Simulation summary

- La2CuBiS5 (space group Ima2, #46): DFT-r2SCAN lowest optical-branch frequency at the BZ center (negative for an imaginary mode) -30.40 cm-1
- CaLiScIn (space group F-43m, #216), constrained to the CaMgScIn lattice: DFT-PBEsol lowest optical-branch frequency at the BZ center (negative for an imaginary mode) 125.0 cm-1
- Hf2S (space group P63/mmc), +2.4% uniaxial strain along [11-20]: optPBE-vdW lowest optical-branch frequency at the BZ center (negative for an imaginary mode) 74.47 cm-1
- NaLaRuH6 (space group F-43m, #216), [001]–[110] shear strain: +6.75%: DFT-PBEsol lowest optical-branch frequency at the BZ center (negative for an imaginary mode) 148.3 cm-1, orientationally averaged electronic relative permittivity εr,∞ 5.572, orientationally averaged refractive index in the long-wavelength limit 2.361
- ordered ZrSSe0.5Te0.5 (space group P3m1, #156): rVV10 lowest optical-branch frequency at the BZ center (negative for an imaginary mode) 26.20 cm-1
- chalcopyrite CdSnAs2: DFT-PBEsol lowest optical-branch frequency at the BZ center (negative for an imaginary mode) 40.03 cm-1, directionally averaged lattice thermal conductivity κL at 300 K 7.864 W/mK, lattice contribution to the thermal conductivity normal to the c axis at 300 K 7.826 W/mK, κL,c(300 K) 7.938 W/mK, average lattice thermal conductivity of the isotopically pure crystal at 300 K 8.004 W/mK [expt.: thermal conductivity 6 W/(m K) (polycrystal, 98% dense, 295 K, less the electrons' part, steady state and laser flash), thermal conductivity 4 W/(m K) (298 K)]
- Ni3Sn (space group I4/mmm, #139), -3% equibiaxial strain in (110), other strain components zero: DFT-r2SCAN lowest optical-branch frequency at the BZ center (negative for an imaginary mode) 182.9 cm-1
- Sr2CuO3 (space group Immm, #71), under biaxial strain of +1.2% in the (001) plane: DFT-r2SCAN lowest optical-branch frequency at the BZ center (negative for an imaginary mode) 119.2 cm-1
- Y3Ru2In (space group P4/mmm, #123), under biaxial strain of +1% in the (110) plane: DFT-r2SCAN lowest optical-branch frequency at the BZ center (negative for an imaginary mode) 62.24 cm-1
- CsAgAsCl6 (space group C2, #5), under uniaxial strain of +1% in the [001] direction: HSE03 lowest optical-branch frequency at the BZ center (negative for an imaginary mode) 25.09 cm-1
- Hf2TaC3 (space group P-3m1, #164): DFT-HSE06 lowest optical-branch frequency at the BZ center (negative for an imaginary mode) 102.3 cm-1
- Ga2NAs (space group P-4m2, #115): PET-OMat-S (machine-learned potential) lowest optical-branch frequency at the BZ center (negative for an imaginary mode) 61.96 cm-1
- CsRbNaAlH6 (space group F-43m, #216): DFT-PBEsol lowest optical-branch frequency at the BZ center (negative for an imaginary mode) 85.50 cm-1, orientationally averaged electronic relative permittivity εr,∞ 3.714, orientationally averaged refractive index in the long-wavelength limit 1.927, optical birefringence (extraordinary minus ordinary) 0.000
- ordered Ga0.75Al0.25As0.75Sb0.25 (space group R3m, #160), [0001]–[1-100] shear strain: +2.4%: GFN1-xTB (tight binding) lowest optical-branch frequency at the BZ center (negative for an imaginary mode) 15.11 cm-1
- GaAl5P6 (space group P3m1, #156): DFT-PBEsol lowest optical-branch frequency at the BZ center (negative for an imaginary mode) 56.39 cm-1, directionally averaged lattice thermal conductivity κL at 300 K 45.99 W/mK, lattice contribution to the thermal conductivity normal to the c axis at 300 K 54.40 W/mK, average lattice thermal conductivity of the isotopically pure crystal at 300 K 46.56 W/mK
- Pb3Sn2Se5 (space group Immm, #71): DFT-r2SCAN lowest optical-branch frequency at the BZ center (negative for an imaginary mode) -56.49 cm-1
- Sc2In3GaN6 (space group C2/m, #12): DFT-PBEsol lowest optical-branch frequency at the BZ center (negative for an imaginary mode) 104.0 cm-1, orientationally averaged electronic relative permittivity εr,∞ 9.590, directionally averaged lattice thermal conductivity κL at 300 K 5.253 W/mK, average lattice thermal conductivity of the isotopically pure crystal at 300 K 5.256 W/mK, orientationally averaged refractive index in the long-wavelength limit 3.097
- 1T-TiS2: GFN1-xTB (tight binding) (remark: doubtful: it relaxed to a cell whose proportions differ from the given one's by over 8%) lowest optical-branch frequency at the BZ center (negative for an imaginary mode) 223.1 cm-1
- RbTlCuAuI4 (space group C2, #5), under uniaxial strain of +0.5% in the [100] direction: PET-OMat-S (machine-learned potential) lowest optical-branch frequency at the BZ center (negative for an imaginary mode) 16.87 cm-1
- Cr3Si-type Mo3Sn, under biaxial strain of -2% in the (001) plane: DFT-HSE06 lowest optical-branch frequency at the BZ center (negative for an imaginary mode) 106.0 cm-1
- CuMoO4-III, under biaxial strain of -3% in the (010) plane: DFT-r2SCAN (remark: not the ground state) lowest optical-branch frequency at the BZ center (negative for an imaginary mode) 116.5 cm-1
- HgZn2S3 (space group R3m, #160): Stillinger-Weber (force field) lowest optical-branch frequency at the BZ center (negative for an imaginary mode) 56.26 cm-1
- MgZnHg2S4 (space group I-42m), on the lattice of MgCdHg2S4: DFT-r2SCAN lowest optical-branch frequency at the BZ center (negative for an imaginary mode) 33.58 cm-1
- Eu4MgSe2Te3 (space group R3m, #160): DFT-PBEsol lowest optical-branch frequency at the BZ center (negative for an imaginary mode) 38.81 cm-1